First-principles data

a test of r2SCAN's magnetic order (no splitting calculated) run on Ba2Nd2Cu2Ti2O11 in P4/mmm, no. 123 finished: mean altermagnetic spin-splitting energy calculated with the HSE06 hybrid functional = 0.000 eV
r²SCAN run on MgNpRuO6 in Pmmn, no. 59 finished: enthalpy of formation = -2.4 eV/atom
r²SCAN run on VN (vanadium nitride) in I4/mmm, no. 139 finished: cell volume per atom = 9 Å3/atom [measured: VN (Fm-3m): volume 8.77 Å³/atom (diffraction)]
r²SCAN run on BaAl2ZrO6 in Pbcn, no. 60 finished: calculated min. direct gap = 5.08 eV
r²SCAN run on Co3RhSi2 in Pmn21, no. 31 finished: enthalpy of formation = -0.4 eV/atom
r²SCAN run on Sr4S3 in P-3m1, no. 164 finished: magnetic moment per atom = 0.0 μB/atom
r2SCAN+rVV10 run on AuGaZrO4 in C2/c, no. 15 finished: density = 7.90 g cm⁻³, energy above the convex hull of competing phases = 100 meV per atom, energy of cohesion = 5.78 eV/atom
r²SCAN run on Ac5Rh2 in C2/c, no. 15 finished: enthalpy of formation = -0.5 eV/atom
r2SCAN+rVV10 run on Hf3Te5 in C2/m, no. 12 finished: cell volume per atom = 29 Å3/atom
r²SCAN run on FeAlGe2 in P42/mnm, no. 136 finished: cell volume per atom = 16 Å3/atom
r²SCAN run on InSi in P-1, no. 2 finished: density = 5.11 g cm⁻³, energy of cohesion = 3.49 eV/atom, DOS at EF = 0.23 per eV per atom
HSE run on Li2C2O4·10H2O in P-1, no. 2 finished: calculated min. direct gap = 5.54 eV
r²SCAN run on Ni12Al11Si in P3 finished: density = 5.99 g cm⁻³, energy above the convex hull of competing phases = 13 meV per atom, energy of cohesion = 4.82 eV/atom, DOS at EF = 0.12 per eV per atom
r2SCAN+rVV10 run on GaNbMoO7 in Pc, no. 7 finished: calculated min. direct gap = 2.35 eV
r²SCAN run on SrI2 (strontium iodide) in P42/nmc, no. 137 finished: magnetic moment per atom = 0.0 μB/atom
r²SCAN run on α-quartz GeO2 in P3121, no spin finished: cell volume per atom = 14 Å3/atom [measured: GeO2 (P3221): volume 13.53 Å³/atom (diffraction)]
r2SCAN+U run on Cs2NiFeO4 in P-1, no. 2 finished: enthalpy of formation = -1.5 eV/atom
r2SCAN+U run on ZnMn4O5 in I4/m, no. 87 finished: bulk elastic modulus = 166 GPa
r²SCAN run on Ti2Ru2Si in R3m, no. 160 finished: density = 7.80 g cm⁻³, energy above the convex hull of competing phases = 105 meV per atom, energy of cohesion = 6.12 eV/atom, DOS at EF = 0.30 per eV per atom
r²SCAN run on CaAl5P3 in Pm, no. 6 finished: density = 2.43 g cm⁻³, energy above the convex hull of competing phases = 59 meV per atom, energy of cohesion = 3.97 eV/atom, DOS at EF = 0.11 per eV per atom
r²SCAN run on Cr5Si3 in I4/mcm, no. 140 finished: cell volume per atom = 12 Å3/atom [measured: volume 12.18 Å³/atom (diffraction)]
r2SCAN+U run on MgSc2O4 in P-1, no. 2 finished: density = 3.81 g cm⁻³
GGA-PBEsol run on KSr2RuNb2O9 in P2/m, no. 10 finished: enthalpy of formation = -2.5 eV/atom
r2SCAN+rVV10 run on PNF2 in Cmc21 finished: enthalpy of formation = -2.0 eV/atom
r²SCAN run on Ag2MgO2 in P-1 finished: density = 6.43 g cm⁻³, energy above the convex hull of competing phases = 61 meV per atom, energy of cohesion = 3.84 eV/atom
GGA-PBEsol run on Zr4TaWTc4C5 in Pma2, no. 28 finished: magnetic moment per atom = 0.0 μB/atom
r2SCAN+rVV10 run on Ta7BiP in C2/m, no. 12 finished: enthalpy of formation = -0.3 eV/atom
HSE run on AgFe4F14 in P21/c, no. 14 finished: cell volume per atom = 13 Å3/atom
r²SCAN run on hcp Ba in P63/mmc finished: DOS at EF = 1.534 per eV per atom
r2SCAN+U+rVV10 run on CoSbO3 in P21/c, no. 14 finished: cell volume per atom = 12 Å3/atom
HSE run on Y3ZrO6 in R-3, no. 148 finished: calculated electronic band gap = 0.5 eV
r2SCAN+U run on LaCu3FeTc3O12 in R-3, no. 148 finished: net magnetization after relaxing the spin orientations = 0.01 T, net magnetization per magnetic atom after relaxation of the spin directions = 0.01 μB